First-principles data

When SrPdNi4 (space group P-6m2, hexagonal) is calculated with optB88-vdW, the net magnetization is 0.31 μB/atom.

We ran GGA-PBEsol on SiO2 (space group Ibam, orthorhombic) (-3.6% uniaxial strain along [100], other dimensions held) (remark: without LO-TO splitting) and found that its highest optical phonon frequency at Γ is 1201 cm^-1. When unstrained SiO2 (rutile (stishovite), P42/mnm) is measured, the highest zone-centre phonon is 967 cm⁻¹ (Raman scattering).

We ran HSE06 on WC-type ZrSe and found that its frequency of the highest optical mode at Γ in the computed cell is 256.8 cm^-1.

We ran PET-OMAD-S (machine-learned potential) on La2Au3Si (space group Pmm2, orthorhombic) (remark: doubtful: it relaxed to a cell whose proportions differ from the given one's by over 8%) and found that its isotropic shear modulus μ (Hill approximation) is 26.61 GPa, its VRH Young's modulus is 72.07 GPa, its polycrystalline Poisson's ratio ν (Hill average) is 0.354, its longitudinal sound speed in the polycrystalline material is 3.287 km s⁻¹, its shear sound speed (polycrystalline) is 1.562 km s⁻¹ and its Debye temperature ΘD from the average sound velocity is 184.6 K.

We ran r²SCAN on inverse Heusler Mn2FeAl (space group F-43m) (remark: doubtful) and found that its cell volume per atom is 13.3 Å3/atom.

We ran GGA-PBEsol on PbCdSSe (space group R3m, rhombohedral) and found that its Debye temperature ΘD from the average sound velocity is 214.7 K.

When CaMgSi (space group F-43m, cubic) is calculated with GGA-PBEsol, the lowest optical-branch frequency at the BZ center (negative for an imaginary mode) is 229.4 cm^-1 and the ne − no is 0.000.

When La2AsTe (space group C2/m) is calculated with HSE06, the calculated band gap is 0.00 eV.

We ran GGA-PBEsol on MgTe (space group F-43m) (+2.4% uniaxial strain along [001]) and found that its cell volume per atom is 33.5 Å3/atom. In the lab, unstrained MgTe (P63mc) shows a volume of 32.42 Å³/atom (diffraction).

We ran GGA-PBEsol on CdZnSn2As4 (space group I-4, tetragonal) (at 6 GPa) (remark: without LO-TO splitting) and found that its highest optical phonon frequency at Γ is 263 cm^-1.

When Rb2PtC2 (space group P-3m1, trigonal) is calculated with r²SCAN, the E_f is -0.21 eV/atom.

When YGaN2 (space group P2/m, monoclinic) is calculated with HSE06, the cell volume per atom is 12.1 Å3/atom.

When Mg2HgZnTe2Se2 (space group Pmm2, orthorhombic) is calculated with HSE06 (remark: doubtful: it includes the strain energy of another functional's geometry), the excess enthalpy over a mechanical mixture of Pmm2 Mg2HgZnTe4 and Pmm2 Mg2HgZnSe4 is 19.39 meV atom⁻¹.

When Zr2HfNbSe8 (space group C2/m, monoclinic) (+2% biaxial strain in the (100) plane) is calculated with r2SCAN+rVV10, the longest Nb–X distance (X = first-shell neighbor) is 2.636 Å and the lattice strain Δd/d0 of the (100) planes is -1.009 %.

When AlB3PNAs2 (space group Cm, monoclinic) is calculated with GFN1-xTB (tight binding), the shear sound speed (polycrystalline) is 4.356 km s⁻¹ and the Debye temperature ΘD from the average sound velocity is 618.8 K.

When NiZn3 (space group I4/mmm, tetragonal) is calculated with HSE06, the calculated band gap is 0.00 eV.

We ran HSE06 on gamma-TiCu (space group P4/nmm) (+2.4% biaxial strain in the (100) plane) (remark: without LO-TO splitting) and found that its highest optical phonon frequency at Γ is 309 cm^-1.

When Ti2CoPb (space group F-43m, cubic) (on the lattice of Ti2CoAl) is calculated with SevenNet-0 (machine-learned potential) (remark: without LO-TO splitting), the highest optical phonon frequency at Γ is 234 cm^-1.

We ran HSE06 on SrPbFeTaO6 (space group F-43m, cubic) (remark: not the ground state) and found that its highest spin magnetic moment among all atomic sites is 4.199 μB.

When MgCdZnWO6 (space group R3, rhombohedral) is calculated with r²SCAN, the cell volume per atom is 11.2 Å3/atom.

When Hg2Cd3S4Se (space group R3m, rhombohedral) (+2% biaxial strain in the (0001) plane) is calculated with r2SCAN+D3(BJ), the calculated band gap is 0.28 eV.

We ran WC on ZnRh2 (space group Fd-3m, cubic) (on the lattice of MgRh2) and found that its highest spin magnetic moment among all atomic sites is 0.000 μB.

When Cd2Ge2AsP3 (space group C2, monoclinic) (-1% uniaxial strain along [100]) is calculated with HSE06, the cell parameter a is 12.25 Å, the b is 5.822 Å, the lattice constant c is 5.844 Å, the ρ is 4.840 g/cc, the average nearest-neighbor distance is 2.402 Å and the smallest first-neighbour distance of arsenic is 2.427 Å.

We ran TASK on BaMgTe2 (space group Pnma, orthorhombic) and found that its hole effective mass (harmonic mean over directions) is 0.600 m₀.